First-principles data

gamma-MoC, Ge substitutional on Mo, 1/18 substitution / LDA (remark: doubtful: it includes the strain energy of another functional's geometry) / substitutional energy 5.23 eV
CuAlSe$_2$ (space group P4$_2$/m, no. 84), (101) slab, film thickness 8.3 Å / HSE / electron affinity χ 3.16 eV
Pb$_2$CdSnSe$_4$ (space group R$\bar{3}$m, no. 166), neutral Se vacancy (next to 3 Cd and 3 Pb), 32 atoms/cell / HSE / average outward displacement of the defect's nearest neighbors -0.042 Å / maximum atomic displacement in the host lattice 0.350 Å
LaRuSn (space group C2/m, no. 12) / GGA-PBEsol / lowest zone-center optical phonon frequency (negative if imaginary) 74.95 cm-1
Zr$_2$V$_3$Ir (space group P6$_3$/mmc, no. 194), (10$\bar{1}$0) slab, film thickness 13.3 Å / r²SCAN+SOC / vacuum work function 3.61 eV
La$_4$AlInO (space group I4mm, no. 107) / GGA-PBEsol / heat of formation -1.01 eV per atom
Ba$_5$La$_3$S$_8$ (space group R$\bar{3}$m, no. 166), Cs substitutional on Ba (site 2 of 3), 1/10 substitution / WC / density of electronic states g(E) within roughly 0.4 eV on either side of the Fermi level 0.301 states/eV per atom
Ta$_2$VW$_3$ (space group P4/mmm, no. 123), (110) slab, film thickness 6.7 Å / r²SCAN / mean nearest-neighbor separation 2.689 Å / distance between the top and bottom atomic planes of the slab 4.513 Å / shortest interatomic contact 2.595 Å
CoPt$_3$Cu$_2$ (space group Pmm2, no. 25), (110) slab, film thickness 6.5 Å / GGA-PBEsol / mean nearest-neighbor separation 2.559 Å / distance between the top and bottom atomic planes of the slab 4.494 Å / shortest interatomic contact 2.498 Å
orthorhombic V$_2$O$_5$ (space group Pmmn, no. 59) / r²SCAN+rVV10 / computed largest energy gap near the Fermi level 2.050 eV / computed E$_{LUMO}$ − E$_{HOMO}$ 2.050 eV [observed: optical gap 2.08 eV (orthorhombic Pmmn, powder, 300 K, UV-vis diffuse reflectance)]
Ir$_2$PtNiAl$_4$ (space group P4mm, no. 99), (110) slab, film thickness 10.4 Å / LDA / density of electronic states g(E) within roughly 0.2 eV on either side of the Fermi level 0.485 states/eV per atom
vacancy-ordered double perovskite Cs2HfBr6 (space group Fm-3m), (111) surface, 6.2 Å film / HSE12s / VBM depth below vacuum 7.23 eV